DFT results

| Formula | Space group | Case | Method | V/N [Å³/atom] | expt. |
|---|---|---|---|---|---|
| BaRhBiO₆ | P3̄1c | - | PBEsol | 16 | - |
| cubic ZrN | - | - | optB86b-vdW | 12 | volume 11.99 Å³/atom (diffraction) |
| Zn₂Sc₃AlO₈ | R3̄m | - | PBEsol | 11 | - |
| InGaAlSe₃ | Cm | - | r²SCAN+D3(BJ) | 26 | - |
| MnS2 | P-3m1 | +2.4% biaxial strain in the (0001) plane | LDA | 15 | unstrained MnS2 (Pa-3): volume 18.76 Å³/atom (diffraction) |
| Sc6Al2O | Fm-3m | - | r2SCAN | 19 | - |
| C₇H₆N₄S | P1̄ | - | rVV10 | 11 | volume 11.13 Å³/atom (100 K, diffraction) |
| Ga4AlInN6 | R3 | +1% biaxial strain in the (11-20) plane | r2SCAN | 12 | - |